Computed values

MgZn2O3 (space group Cmc21), -3% uniaxial strain along [010]
functional: DFT (PBEsol)
remark: doubtful
direction-averaged hole mass m_h (harmonic mean): 0.801 m₀

AlBN2 (space group No. 187)
functional: rev-vdW-DF2
calculated bandgap: 1.99 eV

KLaZrTiO6 (space group No. 82)
functional: HSE03
calculated E_g (direct): 3.859 eV

CsRbAg4I6 (space group No. 38)
functional: DFT (PBEsol)
effective mass of electrons: 0.26 m₀

GaB3N3Sb (space group No. 25)
functional: PET-OMAD-S (machine-learned potential)
remark: doubtful: it includes the strain energy of another functional's geometry
formation energy from the elements: -0.17 eV/atom

Hf3GeO8 (space group No. 148)
functional: PET-OMAD-S+D3(BJ) (machine-learned potential)
remark: doubtful
elastic tensor component C44: 122.4 GPa
Hill-averaged Poisson ratio: 0.303
polycrystalline longitudinal elastic wave velocity v_l: 6.412 km/s
v_t (polycrystal): 3.407 km/s
θ_D from elastic constants: 519.9 K

LiNO3 (space group No. 167), +0.75% [11-20] uniaxial strain
functional: DFT (PBEsol)
cell length a: 4.690 Å
c lattice constant: 14.87 Å
density ρ: 2.413 g cm⁻³
mean nearest-neighbour distance: 1.434 Å
minimum first-shell distance around O: 1.260 Å
d_max from O to its first coordination shell: 1.261 Å
measured: unstrained LiNO3 (R-3c): a = 4.692, c = 15.215 Å (single crystal, single-crystal X-ray diffraction), density = 2.38 g/cm³ (298 K)

Mg2SnSiN4 (space group No. 82), biaxially strained by -2% in the (001) plane
functional: vdW-DF-cx
direction-averaged hole mass m_h (harmonic mean): 1.181 m₀

Ir3Te5Se (space group No. 8), +1.6% biaxial strain in (010), no Poisson relaxation
functional: PET-MAD-S 1.6 (machine-learned potential)
strain energy E_s: 7.309 meV per atom
direction-averaged in-plane stress σ_ip (positive for tension): 3.035 GPa

SnGeO4 (space group No. 88)
functional: PET-MAD-S 1.6 (machine-learned potential)
atomic volume: 10.4 Å^3/atom

AuCuO4Br2, 2D sheet
functional: hybrid DFT (HSE06)
calculated E_g (direct): 1.563 eV

NaInI2O6 (space group Pc), -0.75% biaxial strain in the (001) plane
functional: DFT (PBEsol)
remark: doubtful
effective mass of electrons: 0.91 m₀

YSc6InN8 (space group No. 12), under 6 GPa pressure
functional: DFT (PBE)
d_max from Sc to its first coordination shell: 2.308 Å
ΔV/V: -2.977 %

AuSe2NbO7 (space group No. 63), lattice parameters set to AgSe2NbO7 values
functional: LDA+U
calculated bandgap: 0.40 eV

Nb4AsP3 (space group No. 5)
functional: PET-MAD-S 1.6 (machine-learned potential)
remark: without LO-TO splitting
top zone-centre optical mode: 368 1/cm

calcite-type InBO3 (space group No. 167)
functional: DFT (PBE)
bulk modulus B: 149 GPa
measured: bulk modulus = 158 GPa (synchrotron powder XRD in a diamond anvil cell at room temperature)

SnTe (space group R3m)
functional: DFT (PBEsol)
bulk modulus B: 47 GPa
measured: SnTe (Fm-3m): bulk modulus = 37.8 GPa (isotropic average of measured elastic constants)

TaW6 (space group No. 12), biaxially strained by -2.4% in the (001) plane
functional: DFT (PBEsol)
atomic volume: 15.5 Å^3/atom

RuMoN2 (space group No. 187), lattice parameters set to TiMoN2 values
functional: TPSS
electronic density of states near the Fermi level (within about 0.2 eV): 0.807 states/eV per atom
mean carrier speed at the Fermi energy: 3.275 10⁵ m/s

NbTaTi2Si4 (space group No. 25)
functional: PET-MAD-S 1.6 (machine-learned potential)
G_H: 66.57 GPa
polycrystalline Young's modulus (Hill): 173.4 GPa
Hill-averaged Poisson ratio: 0.302
polycrystalline longitudinal elastic wave velocity v_l: 5.982 km/s
v_t (polycrystal): 3.185 km/s
θ_D from elastic constants: 427.3 K

V3Hf2Ta3C8 (space group No. 6), +3% biaxial strain in (100), no Poisson relaxation
functional: DFT (PBE)
electronic density of states near the Fermi level (within about 0.4 eV): 0.495 states/eV per atom
direction-averaged in-plane stress σ_ip (positive for tension): 17.66 GPa

Sn2SbTaO6 (space group No. 25)
functional: r2SCAN+rVV10
formation energy from the elements: -1.80 eV/atom

TiNbCN (space group No. 8), biaxially strained by +0.75% in the (001) plane
functional: DFT (r2SCAN)
cell length a: 13.60 Å
cell length b: 3.106 Å
c lattice constant: 6.167 Å
density ρ: 6.565 g cm⁻³
mean nearest-neighbour distance: 2.160 Å
minimum first-shell distance around Ti: 2.118 Å

TaPtS2Se2 (space group No. 12)
functional: DFT (LDA)
remark: doubtful: it includes the strain energy of another functional's geometry
formation energy from the elements: -0.61 eV/atom

CoPdSbAs (space group No. 25), biaxially strained by +1.2% in the (001) plane
functional: DFT (r2SCAN)
calculated bandgap: 0.00 eV

BaSrTi2Se6 (space group No. 123), under 2 GPa pressure
functional: DFT (LDA)
remark: doubtful
electronic density of states near the Fermi level (within about 0.2 eV): 0.347 states/eV per atom

HfTi2VO8 (space group No. 3)
functional: DFT (LDA)
net spin moment: 0.08 Bohr magnetons per atom

BaPbHf2O6 (space group No. 123)
functional: DFT (PBEsol)
formation energy from the elements: -2.96 eV/atom

HfTiZr2O8 (space group No. 121), -0.75% [001] uniaxial strain
functional: DFT (r2SCAN)
direction-averaged hole mass m_h (harmonic mean): 1.669 m₀
strain energy E_s: 0.649 meV per atom
tension-positive uniaxial stress: -2.237 GPa

Mn2IrCoGe2 (space group No. 187)
functional: DFT (LDA)
net spin moment: 0.95 Bohr magnetons per atom

SmTiO2S (space group No. 123), lattice parameters set to LaTiO2S values
functional: DFT (PBE)
electronic density of states near the Fermi level (within about 0.2 eV): 1.607 states/eV per atom
electron spin polarization in an energy window around E_F: 88.52 %
max. atomic spin moment m_s: 5.434 Bohr magnetons

Ge2Si3 (space group C2/m)
functional: DFT (PBE)
cell length a: 20.46 Å
cell length b: 3.948 Å
c lattice constant: 5.567 Å
density ρ: 3.522 g cm⁻³
mean nearest-neighbour distance: 2.390 Å
lattice parameter β (conventional cell): 105.8 degrees